KAcSnS$_{3}$ (space group P2$_{1}$/m)
functional: r²SCAN+rVV10
cell volume per atom: 32.2 Å3/atom

SnO$_{2}$ (tin dioxide) (space group Pbcn)
functional: r2SCAN
cell volume per atom: 12.0 Å3/atom
experiment: SnO2 (P42/mnm): volume 11.91 Å³/atom (diffraction)

Gd2Ti1.75Sn0.25O7 (space group Fd-3m), random alloy
functional: r2SCAN
cell volume per atom: 12.1 Å3/atom

PrNi2P2 (space group I4/mmm)
functional: r2SCAN
cell volume per atom: 15.0 Å3/atom

NiAu$_{2}$F$_{8}$ (space group P2$_{1}$/c)
functional: r²SCAN+U
cell volume per atom: 13.8 Å3/atom
experiment: volume 13.89 Å³/atom (diffraction)

Nb$_{0.5}$W$_{0.5}$S$_{2}$ (space group R3m), substitutionally disordered alloy
functional: r²SCAN+rVV10
cell volume per atom: 18.7 Å3/atom

BaMnSbF (space group P4/nmm)
functional: r²SCAN+rVV10
cell volume per atom: 24.2 Å3/atom

Sb$_{0.75}$Bi$_{0.25}$ (space group R$\bar{3}$m), substitutionally disordered alloy
functional: r²SCAN+rVV10
cell volume per atom: 32.0 Å3/atom

Zr0.762Mo0.238S2 (space group P-3m1), random alloy
functional: r²SCAN+rVV10
cell volume per atom: 21.8 Å3/atom

LuNi0.5Rh0.5O3 (space group Pnma), random alloy
functional: r²SCAN+U
cell volume per atom: 10.8 Å3/atom

FeCo0.233Si0.767 (space group Pm-3m), random alloy
functional: r2SCAN
cell volume per atom: 10.4 Å3/atom

Sr$_{2}$Mn$_{3}$Sb$_{2}$O$_{2}$ (space group I4/mmm)
functional: r2SCAN
cell volume per atom: 19.9 Å3/atom

LaNi$_{2}$Si$_{2}$ (space group I4/mmm)
functional: r2SCAN
cell volume per atom: 16.3 Å3/atom

Sc0.25Zr0.75Al3 (space group Pm-3m), random alloy
functional: r2SCAN
cell volume per atom: 17.1 Å3/atom

AlSbP (P fraction 0.745) (space group F$\bar{4}$3m), substitutionally disordered alloy
functional: r²SCAN+rVV10
cell volume per atom: 22.4 Å3/atom

cubic lanthanum titanium trioxide (space group Pm$\bar{3}$m)
functional: r2SCAN
cell volume per atom: 12.2 Å3/atom
experiment: volume 12.05 Å³/atom (diffraction)

ScTiN2 (space group R-3m)
functional: r2SCAN
cell volume per atom: 10.3 Å3/atom

Mo2.25V0.75Ge (space group Pm-3n), random alloy
functional: r2SCAN
cell volume per atom: 14.6 Å3/atom

Lu$_{0.875}$Gd$_{0.125}$TaO$_{4}$ (space group P2/c), substitutionally disordered alloy
functional: r2SCAN
cell volume per atom: 12.0 Å3/atom

BaZr0.619Ti0.381O3 (space group Pm-3m), random alloy
functional: r2SCAN
cell volume per atom: 14.1 Å3/atom

BaCoSi (space group P4/nmm)
functional: r²SCAN+rVV10
cell volume per atom: 25.3 Å3/atom

alpha-nickel molybdate (space group C2/m)
functional: r²SCAN+U
cell volume per atom: 12.3 Å3/atom

CoFeB (space group I4/mcm), substitutionally disordered alloy
functional: r2SCAN
cell volume per atom: 8.9 Å3/atom

Pb$_{0.733}$Ag$_{0.267}$Se (space group Fm$\bar{3}$m), substitutionally disordered alloy
functional: r²SCAN+rVV10
cell volume per atom: 26.4 Å3/atom

AsS$_{2}$ (space group P2$_{1}$)
functional: r²SCAN+rVV10
cell volume per atom: 22.7 Å3/atom

Nb$_{5}$Se$_{2}$ (space group I4/mmm)
functional: r²SCAN+rVV10
cell volume per atom: 18.9 Å3/atom

SiSe (silicon monoselenide) (space group C2)
functional: r²SCAN+rVV10
cell volume per atom: 26.2 Å3/atom

Fe$_{0.75}$Cr$_{0.25}$ (space group Im$\bar{3}$m), substitutionally disordered alloy
functional: r2SCAN
remark: One of its two starts of the spins gave no result, and may have been far lower, so its energies are only upper limits
cell volume per atom: 11.9 Å3/atom

Mo0.65Zr0.35Se2 (space group R3m), random alloy
functional: r²SCAN+rVV10
cell volume per atom: 22.1 Å3/atom

LaCuMgFeO6 (space group Pc)
functional: r2SCAN
cell volume per atom: 10.7 Å3/atom

Ba$_{4}$Mo$_{3}$O$_{10}$ (space group I4/mmm)
functional: r2SCAN
cell volume per atom: 14.3 Å3/atom

Sr0.933Ag0.067O (space group Fm-3m), random alloy
functional: r2SCAN
cell volume per atom: 16.9 Å3/atom